{"formula": "NbNiSi", "sg": "F-43m", "case": "at 6 GPa", "xc": "LDA", "remark": "without LO-TO splitting", "highest zone-center phonon frequency [cm⁻¹]": 331}
{"formula": "GaNaCs2Cl6", "sg": "P4/mmm, #123", "xc": "PET-OMat-S (machine-learned potential)", "remark": "without LO-TO splitting", "highest zone-center phonon frequency [cm⁻¹]": 399}
{"formula": "marcasite FeS2", "sg": "Pnnm, #58", "case": "ε_biax = +1% in the (001) plane", "xc": "PET-OMAD-S (machine-learned potential)", "remark": "without LO-TO splitting", "highest zone-center phonon frequency [cm⁻¹]": 449, "observed": "unstrained FeS2 (Pnnm): highest zone-centre phonon = 455 cm⁻¹ (Raman scattering)"}
{"formula": "wurtzite GaN", "sg": "P63mc", "xc": "r2SCAN", "remark": "without LO-TO splitting", "highest zone-center phonon frequency [cm⁻¹]": 697, "observed": "highest zone-centre phonon = 692 cm⁻¹ (300 K, inelastic x-ray scattering)"}
{"formula": "4H-SiC", "xc": "PET-OMat-S (machine-learned potential)", "remark": "without LO-TO splitting", "highest zone-center phonon frequency [cm⁻¹]": 903, "observed": "SiC (3-layer polytype, F-43m): highest zone-centre phonon = 795 cm⁻¹ (Raman)"}
{"formula": "cubic AlAs", "case": "uniaxial strain ε = -0.75% along [111]", "xc": "PBEsol", "remark": "without LO-TO splitting", "highest zone-center phonon frequency [cm⁻¹]": 356, "observed": "unstrained AlAs (zinc blende, F-43m): highest zone-centre phonon = 363 cm⁻¹ (Raman)"}
{"formula": "NaCuSnN2", "sg": "P-4m2", "xc": "PBEsol", "remark": "without LO-TO splitting", "highest zone-center phonon frequency [cm⁻¹]": 422}
{"formula": "CuPt-ordered GaInP2", "xc": "PBE+D3(BJ)", "remark": "without LO-TO splitting", "highest zone-center phonon frequency [cm⁻¹]": 354, "observed": "GaInP2 (alloy, F-43m): highest zone-centre phonon = 372 cm⁻¹ (infrared transmission)"}